Simulation summary

[PBEsol] Ta3AlC2 (space group P63/mmc), -1% uniaxial strain along [0001]: DOS within ~0.4 eV of EF = 0.208 states/eV per atom, ΔE vs. the undeformed cell = 1.469 meV per atom, axial stress under uniaxial loading (tensile positive) = -3.266 GPa
[PBEsol] CrN (space group I4/mmm), +2.4% biaxial strain in the (100) plane (remark: doubtful): DOS within ~0.4 eV of EF = 0.636 states/eV per atom
[vdW-DF2] L12 GaFe3, spins ferromagnetic: DOS within ~0.4 eV of EF = 0.545 states/eV per atom, spin polarization near the Fermi level = -35.47 %, maximum site-projected spin moment = 2.334 Bohr magnetons [lab value: GaFe3 (Fm-3m): ordered moment = 1.7 μB (for Fe)]
[PBEsol] lithium vanadium disulfide (space group C2/m): DOS within ~0.4 eV of EF = 0.611 states/eV per atom, maximum site-projected spin moment = 1.225 Bohr magnetons
[r2SCAN] Co3NiSi8 (space group R-3m): DOS within ~0.4 eV of EF = 0.255 states/eV per atom
[PBEsol] Si3C2Ge (space group Cm), +1.5% biaxial strain in the (001) plane: DOS within ~0.4 eV of EF = 0.141 states/eV per atom, ΔE vs. the undeformed cell = 3.440 meV per atom, average in-plane stress (tensile positive) = 3.204 GPa
[vdW-DF-cx] Ta2WCo9 (space group R3m), +1.5% uniaxial strain along [0001], other dimensions held: DOS within ~0.4 eV of EF = 1.018 states/eV per atom, ΔE vs. the undeformed cell = 4.296 meV per atom, axial stress under uniaxial loading (tensile positive) = 7.747 GPa
[PBE] NbW2VS8 (space group P3m1) (remark: doubtful: the average over energy may be far from the value at the Fermi level itself, and can even change the other way): DOS within ~0.4 eV of EF = 0.319 states/eV per atom, spin polarization near the Fermi level = -9.19 %
[PBE] AlAgPt2Ta12 (space group P2/m), on the lattice of Mo12Pt2AgAl: DOS within ~0.4 eV of EF = 0.847 states/eV per atom
[PBE] TlFe3Se3 (space group P63/m), spins alternating (0001) planes: DOS within ~0.4 eV of EF = 0.840 states/eV per atom, maximum site-projected spin moment = 2.187 Bohr magnetons, total energy with respect to the ferromagnetically initialised solution = 107.9 meV per Fe atom
[PBEsol] TaCu3As2I2 (space group Imm2): DOS within ~0.4 eV of EF = 0.464 states/eV per atom, energy per atom referenced to the Cmm2 atomic arrangement = 184.6 meV per atom
[PBEsol] RuCo2Ni2Si10 (space group R3m), +3.6% biaxial strain in the (0001) plane: DOS within ~0.4 eV of EF = 0.342 states/eV per atom, ΔE vs. the undeformed cell = 26.51 meV per atom, average in-plane stress (tensile positive) = 9.033 GPa
[PBE+D3(BJ)] CdSn5O6 (space group Pm), at 2.5 GPa: DOS within ~0.4 eV of EF = 0.072 states/eV per atom
[revPBE] Cu2TeSe (space group P3m1): DOS within ~0.4 eV of EF = 0.345 states/eV per atom
[PBE] Ru8La3B6 (space group Fmmm), +1.8% shear strain between [100] and [001]: DOS within ~0.4 eV of EF = 0.700 states/eV per atom, ΔE vs. the undeformed cell = 0.918 meV per atom, tangential stress = 1.293 GPa
[PBE] Cu7Mo6 (space group R-3m): DOS within ~0.4 eV of EF = 0.829 states/eV per atom